crystal; space group; system; theory; volume [Å³/atom]; observed
UCoGa₅; P4/mmm, tetragonal; -; GGA-PBEsol; 16.4; volume = 17.21 Å³/atom (diffraction)
Li₂AgF₃; P3̄m1, trigonal; at 1.5 GPa; GGA-PBEsol; 9.7; -
Pt₇Al; Fm3̄m, cubic; [111] axis strained uniaxially by +3%; GGA-PBEsol; 15.0; -
BaInSn₄; Immm, orthorhombic; -; r²SCAN; 31.0; -
Hf₄Nb₄Mo; I4/mmm, tetragonal; [100] axis strained uniaxially by -2.4%; GGA-PBEsol; 18.7; -
In₇Pb₅; Pmm2, orthorhombic; -; r²SCAN; 28.6; -
V₄Pd₅Pt₃; C2, monoclinic; -; r²SCAN; 14.3; -
cubic barium silicide; -; -; GGA-PBEsol; 24.8; BaSi2 (P-3m1): volume = 25.20 Å³/atom (diffraction)
SrFeBi2O6; R3; -; GGA-PBEsol; 14.5; -
SrTa₂Sb₂O₁₁; Cm, monoclinic; -; PET-MAD-S 1.6 (machine-learned potential); 15.4; -
vacancy-ordered double perovskite cesium hexabromotellurate(IV); -; [001] axis strained uniaxially by -0.75%; PET-MAD-S 1.6 (machine-learned potential); 37.4; unstrained Cs2TeBr6 (Fm-3m): volume = 35.85 Å³/atom (diffraction)
Sr₂RuFeO₆; C2/m, monoclinic; [100] axis strained uniaxially by +1%; r²SCAN; 12.2; -
Sc4P2SbAsO16; Immm; +2.4% uniaxial strain along [010]; SevenNet-l3i5 (machine-learned potential); 10.9; -
CsY5S8; C2/m; -; MACE-MPA-0 (machine-learned potential); 27.9; -
Lu₄ZrAg₅; P4/mmm, tetragonal; -; HSE; 22.3; -
ScInSi₂; P3̄m1, trigonal; -; r²SCAN+SOC; 19.9; -
ordered GeS₀.₂Se₀.₄Te₀.₄; R3̄m, rhombohedral; at 1 GPa; MACE-MPA-0 (machine-learned potential); 23.4; -
Ba2YAuO6; P4/mmm; P4/mmm order with 67% unlike pairs; r²SCAN; 15.1; -
InB₇N₈; Imm2, orthorhombic; -; rev-vdW-DF2; 10.2; -
Ge₈SiC₇; P3m1, trigonal; at 2 GPa; GFN1-xTB (tight binding); 13.7; -
ordered W₀.₅Mo₀.₅Pt; Cmmm, orthorhombic; -; SevenNet-l3i5 (machine-learned potential); 15.5; -
Hf₃ScSb₂; P4̄m2, tetragonal; -; PET-OMat-S (machine-learned potential); 22.4; -
Li₂CdGeSe₂Te₂; Fmm2, orthorhombic; -; SevenNet-0 (machine-learned potential); 28.6; -
Cu₃In₂; C2/m, monoclinic; -; GGA-PBEsol; 15.8; -
ordered La₂Ti₀.₅Zr₀.₅O₅; Amm2, orthorhombic; -; MACE-MPA-0 (machine-learned potential); 17.4; -
PdCoNiAuIn₆; Pm, monoclinic; -; GGA-PBEsol; 18.9; -
ZrWMn₄; F4̄3m, cubic; -; SevenNet-l3i5 (machine-learned potential); 13.5; -
Ir₂PtPd; P4/mmm, tetragonal; -; rVV10; 15.4; -
LaPtNi₃Pd; Imma, orthorhombic; -; r²SCAN; 15.8; -
V₄MnRu; P4/mmm, tetragonal; -; GGA-PBEsol; 12.4; -
Ti₇Bi; I4/mmm, tetragonal; -; r²SCAN; 18.2; -
CsIF₆ (cesium hexafluoroiodate(V)); R3̄, rhombohedral; -; MS1; 20.0; -